Fe2Co3NiGaSi in R3m by r²SCAN → theoretical band gap Eg 0.0 eV
thionyl difluoride in P2₁/c, no. 14 by HSE06+D3 → theoretical band gap Eg 7.2 eV
Tl₂BaSnTe₄ in Ama2, no. 40 by r2SCAN+rVV10 → theoretical band gap Eg 1.0 eV
ordered BeTe₀.₅Se₀.₅ in P4̄m2, no. 115 by HSEsol → theoretical band gap Eg 2.5 eV
Cs2CdGeTe4 in Pca21 by r2SCAN+rVV10 → theoretical band gap Eg 1.3 eV
BaPdF4 in I4/mcm by r2SCAN+rVV10 → theoretical band gap Eg 1.9 eV
K2PdP2 in Cmcm by HSE06 → theoretical band gap Eg 1.8 eV
TlAsSe₂ in Cc, no. 9 by HSE06 with spin-orbit coupling → theoretical band gap Eg 1.1 eV
RaHfSe₃ in C2/m, no. 12 by HSE06 → theoretical band gap Eg 0.6 eV
chalcopyrite-type BeSiP₂ by r²SCAN → theoretical band gap Eg 1.5 eV
α-PbO2-type SnO2 in Pbcn by DD-r2SCANH with spin-orbit coupling → theoretical band gap Eg 4.2 eV; vs experimental value: SnO2 (Pbcn): band gap = 3.74 eV (film, optical transmission)
zinc-blende aluminium arsenide in F4̄3m, no. 216 by HSE06 → theoretical band gap Eg 2.1 eV; vs experimental value: band gap = 2.16 eV (298 K)
chalcopyrite zinc tin nitride by HSE06 → theoretical band gap Eg 1.2 eV
zinc-blende ZnO by HSE06 → theoretical band gap Eg 2.4 eV; vs experimental value: band gap = 3.27 eV (zinc blende)
WSbOF₉ in P4/n, no. 85 by HSE06 → theoretical band gap Eg 6.1 eV
manganese(IV) oxide in Pbcn, no. 60 by HSE06 → theoretical band gap Eg 2.4 eV; vs experimental value: MnO2 (β, P42/mnm): band gap = 0.26 eV
Zn₃Si₄H₄Br₆ in P3̄m1, no. 164 by HSE06 → theoretical band gap Eg 2.1 eV
La₂MgO₄ in Cmce, no. 64 by HSE06 → theoretical band gap Eg 4.7 eV
Mn₅Ga₂Al in I4/mmm, no. 139 by r²SCAN → theoretical band gap Eg 0.0 eV
BaNb3O6 in P-62m by PBEsol → theoretical band gap Eg 0.0 eV
yttrium tungstate in Pba2, no. 32 by r2SCAN0 → theoretical band gap Eg 7.0 eV
Zr₆RuOs₂ in I4/mcm, no. 140 by r²SCAN → theoretical band gap Eg 0.0 eV
KBaAs in F4̄3m, no. 216 by HSE06 → theoretical band gap Eg 1.6 eV
Cu₆HgTi₂Se₈ in P4̄m2, no. 115 by HSE06 → theoretical band gap Eg 1.3 eV